Computed values

Formula, Symmetry, Functional, Raman shift of the strongest line [cm^-1], Percentage contribution of the strongest mode to the total integrated Raman intensity, Absolute Raman scattering efficiency of the strongest line [×10⁻⁹ per cm per sr], sum of the scattering efficiencies of all Raman lines [×10⁻⁹ per cm per sr], Isotropic average of the electronic dielectric tensor, lab value
SrTeO4, Pbcn, DFT (r2SCAN), 783, 35, 190, 530, 3.12, -
hexagonal La3MgAlS7, "P6_3, hexagonal", DFT (r2SCAN), 140, 16, 190, 1200, 5.99, -
Y5AgSe8, F-43m, r2SCAN+rVV10 and r2SCAN, 122, 25, 600, 2400, 6.04, -
BaHBr, P4/nmm, r2SCAN+rVV10 and r2SCAN, 783, 45, 160, 350, 3.72, -
monoclinic C10H24BrN2NaO5, "C2, monoclinic", r2SCAN+rVV10 and r2SCAN, 3041, 19, 99, 510, 2.51, -
tetragonal ordered Cd0.5Zn0.5Te, "I-42d, tetragonal", r2SCAN+rVV10 and r2SCAN, 54, 60, 440, 740, 7.70, -
calcite CaCO3, R-3c, DFT (r2SCAN), 285, 43, 43, 100, 2.63, "electronic permittivity = 2.17 (along c, infrared reflectance)"
tetragonal LaYZn2As2O2, "P4mm, tetragonal", DFT (r2SCAN), 95, 40, 1000, 2500, 8.92, -
Zn2TeSe, P-4m2, r2SCAN+rVV10 and r2SCAN, 191, 80, 230, 280, 7.18, -
2H-molybdenum diselenide, -, r2SCAN+rVV10 and r2SCAN, 248, 78, 3900, 5000, 12.90, "electronic permittivity = 17.1 (2H, in the basal plane, infrared reflectivity)"
monoclinic ordered GeTe0.5S0.5, "P2_1/m, monoclinic", DFT (r2SCAN), 70, 55, 930000, 1.7e+06, 23.54, -
calcium magnesium orthosilicate olivine, -, DFT (r2SCAN), 818, 32, 24, 74, 2.75, -